Simulation summary

| Formula | Symmetry | Case | Method | Remark | Result | experimental value |
|---|---|---|---|---|---|---|
| LaB6(1 1 1) slab | Pm-3m | t_film = 11.9 Å | RPBE+D3 | - | work function φ 3.8 eV | work function 2.8 eV (single crystal, (111) face, 300 K, field-emission retarding potential) |
| SiC | I-4m2 | neutral Li in an interstitial position, biaxially strained by +1% in the (001) plane, supercell of 32 atoms, silicon-rich | AM05 | doubtful: it includes the strain energy of another functional's geometry | ΔEf 1.6 eV | - |
| MgCd2Te3(11-20) slab | P3m1 | t_film = 9.3 Å | r2SCAN | - | EA 3.6 eV | - |
| WMo2VSO7 | Cm | - | rVV10 | doubtful: it includes the strain energy of another functional's geometry | mixing enthalpy with respect to Cm WMo2VS8 and Cm WMo2VO8 29.37 meV atom⁻¹ | - |
| GaAlO3 | R3c | - | PBE | - | E_form -2.4 eV per atom | - |
| TaMo2WCN3 | P3m1 | - | r2SCAN | - | average volume per atom 10 A^3/atom | - |
| SnCSi6 | P-42m | neutral Cu interstitial, 32-atom cell, from the pure elements | PBE | - | ΔEf 0.2 eV | - |
| FePI | Pmn2_1 | neutral missing P atom, 24 atoms per supercell, pure elements as reference | LDA | doubtful: it includes the strain energy of another functional's geometry | ΔEf 3.1 eV | - |
| chalcopyrite AgInS2(1 1 0) slab | I-42d | t_film = 8.4 Å | HSE06@PBE | - | ionisation energy 6.7 eV | - |
| FeCoO4 | P2/m | freestanding sheet, 2-layer slab | PBE+D3(BJ) | - | average nearest-neighbor distance 1.876 Å; z_max − z_min of the atomic positions 6.523 Å; mean layer spacing 4.584 Å | - |
| In3GaP3As | Cm | Cd substituting for In (site 2 of 3), 1 in 12 | PET-OMAD-S+D3(BJ) (machine-learned potential) | - | substitution energy E_sub 0.7 eV | - |
| HgZn2Se3(1 0 0) slab | Imm2 | t_film = 4.1 Å | HSE06@PBE | - | theoretical band gap 2.8 eV | - |
| SiGe2N4 | P21/m | (010) surface, 4.5 Å film | PBEsol | - | ionisation energy 6.1 eV | - |
| Th2N2BrCl | P21/m | Te substituting for Br, 1 in 4 | PBEsol | - | net spin magnetic moment per cell 0.913 Bohr magnetons; largest local spin magnetic moment μ_spin 0.276 Bohr magnetons | - |
| CuInSSe(11-20) slab | R3m | t_film = 8.0 Å | PBE | - | surface energy per unit area 0.3 J/m2 | - |
| hexagonal NiSe | P6_3/mmc | - | PW91 | - | average DOS within approximately ±0.4 eV of the Fermi level 0.681 states/eV per atom | - |
| Nb5CN4(0 0 1) slab | I4/m | t_film = 4.4 Å | r2SCAN | - | work function φ 3.0 eV | - |
| Ga3PAs2 | Imm2 | - | r2SCAN | - | theoretical band gap 1.1 eV | - |
| rutile GeO2 | P4_2/mnm | neutral missing O atom, 48-atom host supercell, Ge-rich regime | r2SCAN | - | ΔEf 2.3 eV | - |
| Ga4AlAs5(1 0 0) slab | Imm2 | t_film = 4.0 Å | PBEsol | doubtful: the k-points may have missed a band edge, or a crossing of bands | EA 3.7 eV | - |
| SnGeSi2O8 | Cmm2 | - | PBEsol | - | incompressibility 246 GPa | - |
| InGaAlP3 | Cm | - | PBE | - | E_form -0.4 eV per atom | - |
| In5P2As3 | Cm | neutral As vacancy (site 1 of 3), 30-atom cell | LDA | doubtful | net spin magnetic moment per cell 0.000 Bohr magnetons; largest local spin magnetic moment μ_spin 0.000 Bohr magnetons | - |
| Ge3N4 | I-43d | neutral N interstitial, 28-atom cell, Ge-rich | rSCAN | doubtful: it includes the strain energy of another functional's geometry | ΔEf 4.7 eV | - |
| NbGeCSi | P3m1 | (11-20) surface, 5.5 Å film | PW91 | - | work function φ 3.9 eV | - |
| MnP-type NiSi(0 0 1) slab | - | t_film = 5.6 Å | WC | - | theoretical band gap 0.0 eV | bulk NiSi (Pnma): band gap 0 eV (a metal, no gap) |
| OsRuAs4 | P2/m | - | PBE | - | minimum atomic pair distance r_min 2.463 Å | - |
| Ni2TlSe2(1 0 1) slab | I4/mmm | t_film = 3.7 Å | PBEsol | - | average DOS within approximately ±0.2 eV of the Fermi level 0.777 states/eV per atom | - |
| Cd3Zn3S4Se2 | P3m1 | Al substituting for Zn (next to 4 S), 1 in 9 | PBE | - | cell parameter a 4.096 Å; cell length c 20.26 Å; average distance from the dopant site to its 4 nearest neighbors 2.342 Å; volumetric strain based on volume per atom 1.169 % | - |
| In3Ga2Sb5(1 0 0) slab | C2 | t_film = 20.1 Å | PBEsol | - | EA 4.1 eV | - |
| WMo2 | P-3m1 | (11-20) surface, 4.5 Å film | EAM (force field) | - | surface energy per unit area 2.3 J/m2 | - |
| RhPtO4 | Cmmm | neutral Rh-on-Pt antisite, 24-atom cell | PBEsol | - | average DOS within approximately ±0.4 eV of the Fermi level 0.567 states/eV per atom | - |